Calculated properties

- rock-salt HfN [Fm-3m], +1.5% biaxial strain in the (001) plane, other dimensions held: DFT (LDA) mean density of states in a window of roughly ±0.2 eV centred on EF 0.303 states/eV per atom, mean magnitude of the group velocity on the Fermi surface 10.86 10⁵ m/s, elastic strain energy 11.79 meV atom⁻¹, mean biaxial stress (tension positive) 11.04 GPa
- C15 Zn2Zr, uniaxial strain ∥ [001]: -2%: optB88-vdW mean density of states in a window of roughly ±0.2 eV centred on EF 1.227 states/eV per atom, elastic strain energy 3.511 meV atom⁻¹, σ (uniaxial, tension positive) -3.496 GPa
- tantalum titanium palladium silicide (TaTi2PdSi4) [Pmmm], pressure: 10 GPa: TPSS mean density of states in a window of roughly ±0.2 eV centred on EF 0.639 states/eV per atom
- nickel silicide (Ni2Si) [Fm-3m]: DFT (LDA) mean density of states in a window of roughly ±0.2 eV centred on EF 0.707 states/eV per atom, mean magnitude of the group velocity on the Fermi surface 4.381 10⁵ m/s
- Ni: DFT-r2SCAN mean density of states in a window of roughly ±0.2 eV centred on EF 1.231 states/eV per atom, mean magnitude of the group velocity on the Fermi surface 3.564 10⁵ m/s, electron spin polarization in an energy window around EF -76.90 %, largest local spin magnetic moment μ_spin 0.812 μB; vs expt.: ordered moment = 0.62 μB (for Ni, neutron scattering)
- PdNi intermetallic [R-3m], uniaxial strain ∥ [11-20]: -1.5%: revPBE mean density of states in a window of roughly ±0.2 eV centred on EF 1.597 states/eV per atom, mean magnitude of the group velocity on the Fermi surface 2.842 10⁵ m/s, electron spin polarization in an energy window around EF -77.90 %, largest local spin magnetic moment μ_spin 0.838 μB
- AlAuClSb [R3m], pressure: 1.5 GPa: DFT-r2SCAN mean density of states in a window of roughly ±0.2 eV centred on EF 0.310 states/eV per atom, mean magnitude of the group velocity on the Fermi surface 7.412 10⁵ m/s
- TaMo [R-3m], +4.5% biaxial strain in the (0001) plane: PBEsol+SOC mean density of states in a window of roughly ±0.2 eV centred on EF 0.850 states/eV per atom
- tantalum lead selenide (TaPbSe2) [P-6m2]: DFT-r2SCAN mean density of states in a window of roughly ±0.2 eV centred on EF 0.392 states/eV per atom, mean magnitude of the group velocity on the Fermi surface 5.521 10⁵ m/s
- TiVO4 [I-4m2], started as Imm2: SCAN mean density of states in a window of roughly ±0.2 eV centred on EF 0.504 states/eV per atom, electron spin polarization in an energy window around EF 99.92 %, largest local spin magnetic moment μ_spin 1.030 μB
- ClNZr2 [P-6m2], biaxial ε∥ = +2.4%, (0001) plane: MS2 mean density of states in a window of roughly ±0.2 eV centred on EF 0.436 states/eV per atom, mean magnitude of the group velocity on the Fermi surface 3.724 10⁵ m/s
- MnFe3 [P4/mmm]: DFT-PBEsol mean density of states in a window of roughly ±0.2 eV centred on EF 1.022 states/eV per atom, mean magnitude of the group velocity on the Fermi surface 2.474 10⁵ m/s, electron spin polarization in an energy window around EF 42.14 %, largest local spin magnetic moment μ_spin 2.359 μB, ΔE (vs. Cmmm phase) 9.01 meV atom⁻¹